Calculated properties

At the PBEsol level, AlTiZnGa (Pmmm, no. 47) shows a volume of 14.7 A^3/atom.
According to HSE06, CdVO3 (Cmcm) has a net magnetization of 0.20 μB/atom. Measurements on CdVO3 (Pnma) find a net moment of 0.2 μB/atom (roughly, at 2 K, by SQUID magnetometry, on a polycrystal).
At the PET-OMAD-S (machine-learned potential) level, GeSi5 (Imm2, no. 44) (at 2 GPa) shows a volume of 20.0 A^3/atom.
At the r2SCAN+rVV10 level, SbSeCl (C2/m) shows a volume of 27.4 A^3/atom.